Simulation summary

| Crystal | Symmetry | Theory | Result | experimental value |
|---|---|---|---|---|
| L12 AlZr₃ | - | vdW-DF3-opt2 | m_spin(Zr) 0.00 μ_B | - |
| AuBe5-type Ni₅Zr | - | BLYP | m_spin(Zr) 0.02 μ_B; m_spin(Ni) 0.29 μ_B | - |
| ZrAu2 | I4/mmm | PBE | m_spin(Zr) 0.00 μ_B | - |
| C15 ZrZn2 | Fd-3m | HSEsol | m_spin(Zr) 0.66 μ_B | - |
| C15 ZrCo2 | Fd-3m | BEEF-vdW | m_spin(Zr) 0.23 μ_B; m_spin(Co) 0.79 μ_B | - |
| C15 Fe₂Zr | #227 | BEEF-vdW | m_spin(Zr) 0.52 μ_B; m_spin(Fe) 2.10 μ_B | ordered moment -0.32 μB (single crystal, for Zr, 4.2 K, polarized and unpolarized neutron diffraction), ordered moment 1.56 μB (MgCu2 type, for Fe) |
| B2 CoZr | #221 | vdW-DF3-opt2 | m_spin(Zr) 0.00 μ_B; m_spin(Co) 0.52 μ_B | - |